Calculated properties

HISS predicts that AlIn4N3P2 (#8) (remark: doubtful) has a calculated direct band gap of 0.541 eV.
GGA-PBEsol gives HfTiO4 (P-421m) (+1.6% biaxial strain in the (001) plane, other dimensions held) a calculated direct band gap of 2.439 eV.
HSE06 gives ZnKSbBr2Cl4 (#5) a calculated direct band gap of 4.078 eV.
In the lab, unstrained BiFeO3 (perovskite, R3c) shows an ordered moment of 3.7 μB (for Fe, neutron diffraction). HISS gives rhombohedral BFO (+2% biaxial strain in the (11-20) plane, other dimensions held) a calculated direct band gap of 4.396 eV and a largest local magnetic moment (spin contribution) of 4.148 μ_B.
GGA-PBEsol gives face-centered cubic Rn a calculated direct band gap of 4.961 eV.
r²SCAN predicts that AgLaSbF (#129) (-1% uniaxial strain along [001]) (remark: doubtful: the gap is so narrow that the bands may be crossed or inverted) has a calculated direct band gap of 0.172 eV.
r2SCANh predicts that SrSbS4 (#2) (+1.5% biaxial strain in the (001) plane) has a calculated direct band gap of 1.871 eV.
r2SCAN-L predicts that WMo3SSe7 (Pm) has a calculated direct band gap of 1.190 eV.
r2SCANh predicts that Al7PSb6 (#119) (+0.5% uniaxial strain along [100]) has a calculated direct band gap of 1.596 eV.
r²SCAN gives Mo2CsScO8 (#164) a calculated direct band gap of 4.106 eV.
evGW0@PBEsol predicts that C8H8N2Se2 (#15) (at 3 GPa) has a calculated direct band gap of 2.442 eV.
SCAN gives calcium metaantimonate (CaSb2O6) (#123) a calculated direct band gap of 1.492 eV.
Experiment gives Al2O3 (α, corundum, R-3c) a band gap of 8.75 eV. HSE06 gives theta-aluminum oxide a calculated direct band gap of 6.893 eV.
r2SCANh+SOC predicts that ZrPbS3 (#221) has a calculated direct band gap of 1.308 eV and a median energy of optical transitions of 3.193 eV.
revM11 predicts that HgCu2SiSeS2Te (#8) (+3% uniaxial strain along [001]) has a calculated direct band gap of 5.749 eV.
HISS predicts that MgPb2SeTe2 (#139) has a calculated direct band gap of 1.663 eV.
HSE06 predicts that Si5Ge2Sn3 (Imm2) has a calculated direct band gap of 0.506 eV.
r2SCAN50 gives YSeCl (#59) a calculated direct band gap of 5.887 eV and a median energy of optical transitions of 10.18 eV.
r2SCAN+D3(BJ) gives La2GeCl2 (#166) (+2.4% biaxial strain in the (0001) plane, other dimensions held) a calculated direct band gap of 0.891 eV.
DD-r2SCANH gives SnTa2O6 (#15) (-1% uniaxial strain along [010]) a calculated direct band gap of 3.586 eV.
Hartree-Fock+SOC predicts that IrKS2 (#164) has a calculated direct band gap of 9.606 eV.
HSE06 gives HfLa2MgO6 (#148) a calculated direct band gap of 6.453 eV and a harmonic average of the effective mass of holes over crystal directions of 1.054 m₀.
PBE0 predicts that Sc2GeS4 (#227) (on the lattice of Sc2GeSe4) has a calculated direct band gap of 2.770 eV.
PBE0@PBE gives BiSn2LaO6 (#148) a calculated direct band gap of 3.071 eV.
r2SCAN+rVV10 gives C2H8CdN2O4Te2 (#14) (at 8 GPa) a calculated direct band gap of 2.347 eV.
Measurements on ZrI2 (α (β-MoTe2 type), P21/m) find a band gap of 0.1 eV (approximate, electrical). MN12-SX predicts that zirconium diiodide (ZrI2) (#160) has a calculated direct band gap of 1.565 eV.
HSE06+D3 gives C6H12S2 (#2) (at 1 GPa) a calculated direct band gap of 3.371 eV.
In the lab, Lu2Si2O7 (C2/m) at ambient pressure shows an optical gap of 7.15 eV (10 K, exciton peak in synchrotron VUV luminescence excitation). HSE06 predicts that lutetium pyrosilicate (Lu2Si2O7) (#12) (at 3 GPa) has a calculated direct band gap of 6.578 eV and a harmonic average of the effective mass of holes over crystal directions of 2.444 m₀.
DD-RSH-CAM gives Ag2YNaCl6 (#146) (at 6 GPa) a calculated direct band gap of 6.123 eV.
mBJ predicts that WHfO5 (#6) has a calculated direct band gap of 2.213 eV.
AM05 gives InAl3SbAs3 (P3m1) (+1% biaxial strain in the (0001) plane) a calculated direct band gap of 0.486 eV.
HSE06+D3(BJ) gives 1T-Sc2CCl2 (P-3m1) a calculated direct band gap of 1.993 eV.